Janus SnSSe, atomically thin sheet, 5 layers thick; HSE06@PBE (remark: doubtful); ionization potential (IP) 5.72 eV
trigonal Hf₂ZrSe₆ (space group P3̄m1), Bi atom occupying a Zr lattice site, 1 of 4 replaced; PBE+D3(BJ); energy of substitution 4.12 eV
trigonal InBSb₂ (space group P3m1); PBEsol; cell parameter a 4.046 Å; lattice parameter c 7.142 Å; density ρ 6.053 g/cm3; avg. NN distance r_NN 2.429 Å; shortest interatomic distance 2.282 Å
rhombohedral lithium hexafluoroarsenate (space group R3̄), Si atom occupying an As lattice site, 1 of 4 replaced; WC; calculated maximum gap around the Fermi energy 4.662 eV; calculated E_gap (HOMO-LUMO) 0.000 eV
orthorhombic HInO₂ (space group Pmn2₁), Zr atom occupying an In lattice site, 1 of 8 replaced; PBE; cell parameter a 3.361 Å; lattice constant b 4.698 Å; lattice parameter c 5.399 Å; average distance from the dopant site to its 6 nearest neighbors 2.157 Å; per-atom volume change ΔV/V_0 2.392 %
cubic MgMn (space group Pm3̄m), Cu atom occupying a Mn lattice site, 1 of 16 replaced; r2SCAN; cell parameter a 3.275 Å; average distance from the dopant site to its 8 nearest neighbors 2.751 Å; per-atom volume change ΔV/V_0 -0.700 %
monoclinic AsPTe₃ (space group C2/m), atomically thin sheet, 3 layers thick; r²SCAN+D3(BJ); avg. NN distance r_NN 2.645 Å; distance between the outermost atomic planes 20.66 Å; average interlayer spacing 7.255 Å
monoclinic Ti₂Sn₂MoSe₁₀ (space group C2); rev-vdW-DF2; V/N 23.3 Å³ per atom
tetragonal LiMnAs (space group P4/nmm); PBEsol (remark: not the ground state); V/N 15.1 Å³ per atom
hexagonal NbMoB₄ (space group P6/mmm); PBEsol; c33 458.7 GPa; c44 191.9 GPa
hexagonal TaW₂N₃ (space group P6̄m2), (112̄0) slab, t_film = 7.3 Å; PBE; surface energy σ 1.94 J/m²
Li2PdIn (space group F-43m), Pb substituting for In, 1 in 8; PBEsol (remark: doubtful); DOS near E_F (about ±0.4 eV) 0.361 states/eV per atom
hexagonal-diamond Ge (space group P63/mmc), N substituting for Ge, under -2% of biaxial strain in the (0001) plane, 6.25% N; PBE; cell parameter a 3.983 Å; lattice parameter c 6.510 Å; average distance from the dopant site to its 4 nearest neighbors 2.170 Å; per-atom volume change ΔV/V_0 -3.396 %
rhombohedral TiBiAl₂O₆ (space group R3); PBE; DOS near E_F (about ±0.4 eV) 0.355 states/eV per atom; spin polarisation near the Fermi level 97.98 %; maximum local spin moment 0.679 Bohr magnetons
In5P3As2 (space group Imm2); PET-OMat-S (machine-learned potential); Voigt–Reuss–Hill shear modulus 29.05 GPa; VRH-averaged elastic modulus E 73.79 GPa
beta-sodium metaaluminate, (010) slab, t_film = 10.6 Å; SCAN; conduction band minimum below the vacuum level 2.45 eV
CdI2-type ferrous bromide; r²SCAN+rVV10; net magnetic moment μ 1.33 μB per atom [expt.: saturation moment per atom 1.416 μB (in a saturating field, 4.2 K, magnetization above the metamagnetic transition at 3.15 T)]
tetragonal CaMnAsBi (space group I4̄m2), Fe atom occupying a Mn lattice site, biaxially strained by +3% in the ordered crystal's own (001) plane, 1 out of 10; PET-OMat-S (machine-learned potential); energy of substitution 0.19 eV
CuPt-ordered GaAlAs2 (space group R3m), (11-20) surface, 10.1 Å film; PBE+D3(BJ) (remark: doubtful: it includes the strain energy of another functional's geometry); surface energy σ 0.95 J/m²
tetragonal dititanium nitride (space group I4₁/amd), (001) slab, t_film = 8.7 Å; LDA; DOS near E_F (about ±0.2 eV) 0.546 states/eV per atom
monoclinic NaBiO₂ (space group C2/c); PBE; V/N 16.1 Å³ per atom [expt.: volume 15.60 Å³/atom (diffraction)]
alpha-SnO (space group P4/nmm), neutral Sn interstitial, 32-atom cell, Sn-rich; LDA (remark: doubtful: it includes the strain energy of another functional's geometry); formation enthalpy 3.59 eV
MoSeTe, atomically thin sheet; r²SCAN+D3(BJ)-ATM (remark: doubtful); ionization potential (IP) 5.14 eV
trigonal AgCuI₂ (space group P3m1), neutral I vacancy defect (next to 1 Ag and 3 Cu), 36-atom cell, chemical potentials of the pure elements; PBE (remark: doubtful: it includes the strain energy of another functional's geometry); formation enthalpy 3.07 eV
1T-chromium ditelluride (space group P3̄m1); optB88-vdW; DOS near E_F (about ±0.2 eV) 0.491 states/eV per atom; mean carrier speed at the Fermi energy 5.385 10⁵ m/s; spin polarisation near the Fermi level 44.52 %; maximum local spin moment 2.917 Bohr magnetons
triclinic NaO₃Cl (space group P1̄), Br atom occupying a Cl lattice site, 1 of 6 replaced; HSE06@PBE; calculated maximum gap around the Fermi energy 5.985 eV; calculated E_gap (HOMO-LUMO) 5.985 eV
rhombohedral aluminium sulphide (space group R3̄c), neutral S self-interstitial, supercell of 30 atoms, under sulfur-rich conditions; revPBE (remark: doubtful: it includes the strain energy of another functional's geometry); formation enthalpy 3.58 eV
CrPd3Co2O6 (space group C2/m); r2SCAN; net magnetic moment μ 0.25 μB per atom
rhombohedral Bi₅Sb₃ (space group R3m), Sn atom occupying a Bi lattice site (next to 3 Sb), 20% Sn-doped; r2SCAN; cell parameter a 8.830 Å; lattice parameter c 12.19 Å; average distance from the dopant site to its 3 nearest neighbors 2.975 Å; per-atom volume change ΔV/V_0 -1.916 %
tetragonal Hf₂SnSiO₈ (space group I4̄m2), B atom occupying a Si lattice site, 1 of 4 replaced; PET-OMat-S (machine-learned potential); energy of substitution 2.85 eV
orthorhombic Na₂MgCl₄ (space group Pbam); PBEsol; heat of formation -1.87 eV/atom
In3GaSe3S (space group Pm), sheet, 1 layer; PBE0@PBE (remark: doubtful); ionization potential (IP) 6.74 eV